Calculated properties

According to r2SCAN+U, Fe₂BTe₄O₁₂ [I2₁2₁2₁] has a volume of 16 Å³ per atom.
At the r2SCAN+U+rVV10 level, Zn3Mn2F12 [C2/m] shows a volume of 12 Å³ per atom.
At the r2SCAN level, LiInSn₂ [P2₁2₁2₁] shows a volume of 29 Å³ per atom.
According to PBE, CaAlBO₄ [I4̄] has a volume of 12 Å³ per atom. When CaAlBO4 (Ccc2) is measured, the volume is 12.89 Å³/atom (diffraction).
At the PBE level, Ta₂Ni [I4/mmm] (treated as non-magnetic) shows a volume of 16 Å³ per atom. As measured, Ta2Ni (I4/mcm) has a volume of 15.69 Å³/atom (diffraction).
At the PBEsol level, Li2Co2GeS5 [C2] shows a volume of 18 Å³ per atom.
According to r2SCAN, ThAuIn [P6̄2m] has a volume of 25 Å³ per atom.
According to r2SCAN, GdNi2B2C [I4/mmm] has a volume of 11 Å³ per atom.
At the HSE06 level, LuOF [R3̄m] shows a volume of 13 Å³ per atom.
At the r2SCAN level, Lu₃InS₆ [Fdd2] shows a volume of 24 Å³ per atom.
At the r2SCAN level, BeGa₃SbTe₄ [P1] shows a volume of 29 Å³ per atom.
According to r2SCAN+rVV10, Mo₃Te₃Br [R3̄] has a volume of 26 Å³ per atom.